Task: estimate the mBEEF result for a neutral W vacancy (site 3 of 3) in VWN2 (P3m1) (48-atom cell, from the pure elements) (remark: doubtful: it includes the strain energy of another functional's geometry).
Answer: ΔEf -1.4 eV

Task: estimate the r2SCAN+rVV10 result for Al at the Li position (AlLi) in α-lithia (1 in every 32 substituted).
Answer: ΔE_sub 5.6 eV

Task: estimate the r²SCAN result for a neutral Ag-on-Sn antisite defect (AgSn) (site 5 of 5) in trigonal Au4AgCu2Sn5 (P3m1) (36 atoms per supercell).
Answer: density of states N(E) averaged over approximately EF ± 0.4 eV 0.355 states/eV per atom

Task: estimate the BLYP result for a neutral Co-on-Al antisite (site 1 of 7) in CoAl3 (P-1) (32-atom cell).
Answer: density of states N(E) averaged over approximately EF ± 0.4 eV 0.399 states/eV per atom, near-EF spin polarization -10.87 %, net μ_spin per cell 1.779 μ_B and largest local spin magnetic moment μ_spin 1.131 μ_B

Task: estimate the SevenNet-0 (machine-learned potential) result for Rh at the Re position (RhRe) in cubic ReSTe (F-43m) (1 in every 16 substituted) (remark: doubtful).
Answer: ΔE_sub 0.1 eV

Q: What does MS-PBEl give for a neutral N vacancy (Vac_{N}) (next to 3 Hf and 3 Nb) in trigonal HfNb2VN4 (P3m1) (32-atom host supercell, chemical potentials taken from the elemental phases) (remark: doubtful: it includes the strain energy of another functional's geometry)?
A: The ΔEf is 3.1 eV.

Q: What does PET-OMat-S (machine-learned potential) give for monoclinic Sn2Ge5C (Pm)?
A: The V/N is 23 Å3/atom.

Q: What does r²SCAN give for the (101) surface plane of tetragonal Hf5Fe4Pd (P4/mmm) (slab thickness = 6.0 Å)?
A: The density of states N(E) averaged over approximately EF ± 0.2 eV is 0.683 states/eV per atom.

Q: What does r²SCAN give for a (001) film of IrNiO4 (thickness t ≈ 10 Å (ordered-cell indices))?
A: The total magnetic moment per atom is 0.2 Bohr magnetons per atom.

Task: estimate the MS-PBEl result for a (001) film of ZrIr2Si (about 10 Å thick, orientation given in the ordered crystal's axes, with nickel in place of the outermost iridium).
Answer: density of states N(E) averaged over approximately EF ± 0.2 eV 0.546 states/eV per atom

Q: What does GW (G₀W₀@r2SCAN) give for a neutral Al vacancy (VAl) in orthorhombic cesium aluminum chloride (Pnma) (24 atoms per supercell) (remark: doubtful: the cell, or its vacuum, may be too small for this result)?
A: The theoretical widest DOS gap near the Fermi level EF is 4.400 eV and the theoretical occupied-unoccupied gap is 4.400 eV.

Q: What does HSE give for N at the O position (NO) in hexagonal Zr5Pb3O (P6_3/mcm) (1 in every 4 substituted)?
A: The density of states N(E) averaged over approximately EF ± 0.4 eV is 0.430 states/eV per atom.

Task: estimate the HSE result for Lu at the Sr position (LuSr) in orthorhombic CsSrCO3F (Amm2) (1 in every 4 substituted) (remark: doubtful: it includes the strain energy of another functional's geometry).
Answer: ΔE_sub 2.7 eV

Task: estimate the HSE result for rhombohedral Sc5CuSe6S2 (R3m) (remark: doubtful: the result may have an error that comes from the set-up or the analysis).
Answer: me* 0.57 m_e

Q: What does r²SCAN give for Li substituting for Ga in Cu6ZnGa (P-6m2) (1 in 6)?
A: The lattice parameter along the a axis is 5.131 Å, the cell length c is 4.196 Å, the mean distance between the dopant and its 12 nearest neighbours is 2.568 Å and the change in cell volume per atom is -0.333 %.

Q: What does GGA-PBEsol give for a neutral Pd vacancy in YPd3Se4 (Pm-3n) (32-atom cell, from the pure elements)?
A: The ΔEf is 0.4 eV.

Q: What does r²SCAN give for a neutral Sr-on-Ba antisite defect (SrBa) in hexagonal ordered Ba0.5Sr0.5 (P6_3/mmc) (36 atoms per supercell)?
A: The mean outward NN displacement Δr around the defect is -0.025 Å and the maximum host-atom displacement is 0.030 Å.

Task: estimate the r2SCAN+SOC result for a neutral Pd vacancy (VPd) (site 1 of 4) in triclinic Pt2Pd8Sn (P-1) (33 atoms per supercell).
Answer: density of states N(E) averaged over approximately EF ± 0.4 eV 1.033 states/eV per atom

Q: What does r²SCAN give for MgTiRhPt (P-42m)?
A: The density ρ is 10.15 g cm⁻³, the mean NN distance is 2.626 Å, the lattice parameter along the a axis is 6.312 Å, the cell length c is 6.076 Å and the average bond length from Ti to its 14 closest atoms is 2.872 Å.

Task: estimate the HISS result for the (001) surface plane of monoclinic Pt5Ni4 (C2/m) (slab thickness = 7.6 Å).
Answer: theoretical bandgap energy 0.0 eV

Q: What does HSE give for the (10-10) surface plane of trigonal MgZn2O3 (P-3m1) (slab thickness = 10.4 Å)?
A: The theoretical minimum direct energy gap is 1.349 eV.
Experiment gives MgZn2O3 (alloy, P63mc) a band gap of 3.99 eV (film, optical transmission).

Q: What does HSE give for the (101) surface plane of tetragonal Al8Si (I4/mmm) (slab thickness = 14.4 Å)?
A: The workfunction is 4.2 eV.

Q: What does r2SCAN+D3(BJ)-ATM give for Mg substituting for Sc in Ba3Sc2ZrO9 (P-3m1) (25% Mg)?
A: The density of states N(E) averaged over approximately EF ± 0.4 eV is 0.894 states/eV per atom.

Task: estimate the r²SCAN result for a neutral W vacancy (Vac_{W}) (site 1 of 2) in orthorhombic W2MoVSe8 (Pmm2) (24 atoms per supercell) (remark: doubtful: a missing or small moment may come from starting with too little spin, or none).
Answer: density of states N(E) averaged over approximately EF ± 0.4 eV 0.610 states/eV per atom

Q: What does r²SCAN give for orthorhombic BaAgPdZn2 (F222) (remark: doubtful: a label or description may not fit the structure that was computed)?
A: The ΔE_mix vs. I4/mmm BaAg2Zn2 and I4/mmm BaPd2Zn2 is 16.60 meV/atom.

Task: estimate the r2SCAN+SOC result for the (100) surface of YPt3As (I4mm) (6.0 Å film).
Answer: surface energy σ 1.5 J/m²

Q: What does HSE give for Zr at the Sc position (ZrSc) (8-fold site) in hexagonal Sc5Ge3 (P6_3/mcm) (1 in every 20 substituted) (remark: doubtful: it includes the strain energy of another functional's geometry)?
A: The ΔE_sub is 0.3 eV.

Task: estimate the GGA-PBEsol result for the (010) surface plane of orthorhombic Mg8Au3Bi2 (Cmmm) (slab thickness = 21.9 Å).
Answer: workfunction 4.3 eV

Task: estimate the GGA-PBEsol result for a neutral Cu vacancy (VCu) in trigonal Ca3Mg2Cu2P4 (P-3m1) (33-atom host supercell, chemical potentials taken from the elemental phases).
Answer: ΔEf 0.6 eV

Q: What does HLE16 give for a neutral Ni vacancy (VNi) in rhombohedral NiZrF6 (R-3) (32 atoms per supercell) (remark: doubtful)?
A: The net μ_spin per cell is 8.003 μ_B and the largest local spin magnetic moment μ_spin is 1.849 μ_B.

Task: estimate the r²SCAN result for Ni5Pd3Au6Al2 (C2).
Answer: density ρ 13.40 g cm⁻³, mean NN distance 2.608 Å, lattice parameter along the a axis 5.609 Å, cell parameter along the b axis 14.58 Å, cell length c 5.601 Å and lattice angle β of the conventional cell 90.53 degrees

Task: estimate the r2SCAN+SOC result for the (11-20) surface plane of rhombohedral HgInPSe (R3m) (slab thickness = 8.4 Å).
Answer: electron affinity (EA) 4.3 eV